Simulation summary

Crystal & Space group & Case & lab value & Theory & Remark & Result \\
\hline
PbSnO$_{3}$(100) surface & C2/m & film 18.8 angstroms in thickness & - & revTPSS & - & electron affinity χ 4.21 eV \\
Heusler TiCu$_{2}$Al & - & $\mathrm{Ga_{Al}}$, 1 out of 8 & - & GGA-PBEsol & - & substitutional energy 0.20 eV \\
ε-Co$_{3}$N & - & $\mathrm{S_{N}}$, 1 out of 6 & - & r²SCAN & - & lattice parameter a 4.587 Å; c-axis lattice parameter 4.384 Å; average distance from the dopant site to its 6 nearest neighbors 2.077 Å; relative change in volume per atom 4.920 % \\
YScMn$_{2}$CSi$_{2}$ & Cm & $\mathrm{Cu_{Mn}}$ (site 1 of 2), 1 out of 8 & - & HSE & - & density of states within about 0.4 eV of the Fermi energy 0.396 states/eV per atom; DOS spin polarization near E$_{F}$ 7.26 %; cell spin magnetic moment 19.13 Bohr magnetons; maximum atom-resolved spin moment 3.014 Bohr magnetons \\
vacancy-ordered double perovskite Cs$_{2}$TeBr$_{6}$(111) surface & - & film 12.6 angstroms in thickness & - & HSE & - & computed lowest direct bandgap 3.040 eV \\
TaFeB & P-62m & (10-10) surface, 5.1 Å film & - & HSE & doubtful: it includes the strain energy of another functional's geometry & specific surface energy 2.67 J/m^2 \\
ordered Sn$_{0.1875}$Si$_{0.8125}$ & Pm & $\mathrm{Bi_{Sn}}$ (site 2 of 3), 1 out of 6 & - & DFT-LDA & doubtful: it includes the strain energy of another functional's geometry & substitutional energy 0.86 eV \\
HfNbTi3C5 & I4mm & Y substituting for Hf, 1 in 5 & - & r²SCAN & - & density of states within about 0.4 eV of the Fermi energy 0.197 states/eV per atom \\
Y2Zn6Ge3 & P-62m & - & - & vdW-DF-cx & doubtful: it includes the strain energy of another functional's geometry & formation energy per atom -0.37 eV atom⁻¹ \\
Ta3Al & Cmcm & - & - & HISS+SOC & - & density of states within about 0.2 eV of the Fermi energy 0.321 states/eV per atom \\
In2Ga2P3As & - & (11-20) film, about 10 Å thick (on the ordered crystal's own axes) & - & HISS & - & computed lowest direct bandgap 2.288 eV \\
Sn$_{2}$Si$_{6}$C$_{5}$Ge$_{3}$ & Pm & $\mathrm{Ge_{Sn}}^{×}$ (next to 3 C and 1 Ge), 32-site supercell, all Δμ = 0 relative to the elemental phases & - & PET-MAD-S 1.6 (machine-learned potential) & - & formation enthalpy -0.39 eV \\
K3Ni2F7 & I4/mmm & Ba substituting for K (9-fold site), 1 in 6 & - & r²SCAN & not the ground state & cell spin magnetic moment 7 Bohr magnetons; maximum atom-resolved spin moment 1.629 Bohr magnetons \\
In$_{2}$AlN$_{2}$As & Imm2 & - & - & GGA-PBEsol & - & volume per atom 17.1 Å3/atom \\
ordered Cd$_{0.6}$Hg$_{0.4}$S$_{0.2}$Te$_{0.8}$(010) surface & P1 & film 9.0 angstroms in thickness & - & GGA-PBEsol & - & ionization potential (IP) 5.23 eV \\
La$_{2}$Zn$_{7}$Ga & P-4m2 & $\mathrm{V_{Zn}}^{×}$ (site 3 of 5), 30-atom supercell & - & r²SCAN & - & density of states within about 0.4 eV of the Fermi energy 0.541 states/eV per atom \\
Pt$_{6}$Ni$_{5}$P(001) surface & Immm & film 11.5 angstroms in thickness & - & r2SCAN+rVV10 & - & E$_{vac}$ − E$_{F}$ 5.31 eV \\
TiRu3Al2 & P4/mmm & neutral Ru vacancy (next to 8 Al), 24-atom cell & - & r²SCAN & doubtful & density of states within about 0.4 eV of the Fermi energy 0.543 states/eV per atom \\
SrCaAg$_{3}$ & Cmcm & - & - & GGA-PBEsol & - & min. optical phonon freq. at Γ (imag. as negative) 35.56 cm^-1 \\
Sn2SSe3 & P2/m & sheet, 2 layers & - & HSE & - & ionization potential (IP) 6.56 eV \\
AgAlSe$_{2}$(11-20) surface & P3m1 & film 5.6 angstroms in thickness & bulk AgAlSe2 (I-42d): band gap = 2.55 eV & HSEsol & doubtful: the cells may differ in a second way, such as a distortion that only some of them made, so their differences needn't come from the stated change & computed bandgap energy 2.46 eV \\
Cs3RbS2 & P-4m2 & neutral S vacancy, 24-atom cell, from the pure elements & - & r²SCAN & - & formation enthalpy 4.23 eV \\
ScZrGa$_{4}$(010) surface & Imm2 & film 6.6 angstroms in thickness & - & HSE & - & E$_{vac}$ − E$_{F}$ 4.31 eV \\
ordered Ti$_{5}$Ta$_{0.5}$Nb$_{0.5}$ & C2/m & - & - & r²SCAN & - & average distance from Ta to its 12 nearest neighbors 2.921 Å; average distance from Nb to its 12 nearest neighbors 2.932 Å \\
Zr$_{2}$Ti$_{3}$Si$_{4}$ & P2$_{1}$/c & $\mathrm{Ge_{Si}}$ (next to 1 Si, 5 Ti and 3 Zr), 1 out of 16 & - & GGA-PBEsol & - & density of states within about 0.4 eV of the Fermi energy 0.614 states/eV per atom \\
ordered BaLaSb$_{0.5}$As$_{0.5}$ & Cmcm & - & - & r²SCAN & - & volume per atom 36.3 Å3/atom \\
Sc$_{3}$RuCo$_{2}$Sn$_{3}$ & P-62m & - & - & PET-OMat-S (machine-learned potential) & - & C$_{44}$ 74.44 GPa; isotropic Poisson ratio (VRH) 0.288; aggregate compressional wave velocity V$_{P}$ 5.103 km s⁻¹; polycrystalline shear wave velocity 2.782 km s⁻¹; Debye characteristic temperature from elastic data 351.9 K \\
Ca$_{4}$Sb$_{2}$S & I-42d & $\mathrm{V_{Ca}}^{×}$, 28-atom supercell & - & GGA-PBEsol & doubtful & cell spin magnetic moment 0.355 Bohr magnetons; maximum atom-resolved spin moment 0.084 Bohr magnetons \\
Zr$_{4}$Co$_{7}$Ge$_{3}$Si$_{3}$ & R3m & $\mathrm{V_{Zr}}^{×}$ (13-fold site), 34-atom supercell & - & BEEF-vdW & doubtful: the average over energy may be far from the value at the Fermi level itself, and can even change the other way & density of states within about 0.4 eV of the Fermi energy 0.555 states/eV per atom \\
AgCu9 & P4/mmm & - & - & r²SCAN & - & formation energy per atom 0.04 eV atom⁻¹ \\
NaLi$_{4}$NBr$_{2}$(11-20) surface & R-3m & film 7.6 angstroms in thickness & - & r2SCAN+D3(BJ)-ATM & - & ionization potential (IP) 3.48 eV \\
Pt$_{5}$In & Cmmm & - & - & GGA-PBEsol & - & volume per atom 15.6 Å3/atom \\